formula  symmetry  functional  result
SrCaMgP₂  P3m1, no. 156  r2SCANh  volume per atom 26.0 A^3/atom
CaTa2F12  P2/m  r2SCAN+rVV10  volume per atom 15.2 A^3/atom
(H₃O)CoBr₃  P6₃, no. 173  DFT (r2SCAN)  ρ_calc 3.60 g/cc; crystal binding energy relative to isolated atoms 3.05 eV atom⁻¹
TmPdGe  Imm2, no. 44  DFT (PBE)  ρ_calc 10.05 g/cc; E_hull (compound itself excluded from the hull) 19 meV per atom; total density of states (TDOS) at E_F 0.57 per eV per atom
RbCdAs  P6₃/mmc, no. 194  a fit to the RPA's screening (on r2SCAN's bands)  range-separation parameter of the model dielectric function 1.10 Å⁻¹
CsBaAu3  Pm-3m  hybrid DFT (HSE06)  theoretical minimum vertical gap between the valence and conduction bands 2.19 eV
Ag₃FeCl₆  P2₁/c, no. 14  r2SCAN+rVV10  theoretical energy gap 0.76 eV
Sc₄Fe₂AlSi₃  Cm, no. 8  DFT (r2SCAN)  highest magnetic moment on any atom 2.03 μB; saturation magnetisation μ_0M_s 0.01 T; unsigned degree of spin polarisation at E_F 3 %; energy change from FM to the most stable non-FM ordering -30 meV per magnetic atom
K₃Pt₄Ge₂  P6̄2m, no. 189  r2SCAN+rVV10  ρ_calc 7.45 g/cc; E_hull (compound itself excluded from the hull) 172 meV per atom; crystal binding energy relative to isolated atoms 4.15 eV atom⁻¹; total density of states (TDOS) at E_F 0.43 per eV per atom
Li₂MgCoN₂  I4̄2d, no. 122  DFT (r2SCAN)  theoretical energy gap 0.94 eV
HgMo₆Se₂S₆  R3̄, no. 148  derived from a Pourbaix diagram (r2SCAN, with tabulated energies of ions and oxides)  maximum Pourbaix decomposition energy per Mo atom at pH 0 from −0.2 to 0.2 V 0.69 eV
BaNd₂ZnO₅  I4/mcm, no. 140  DFT (r2SCAN)  ρ_calc 7.16 g/cc; E_hull (compound itself excluded from the hull) -24 meV per atom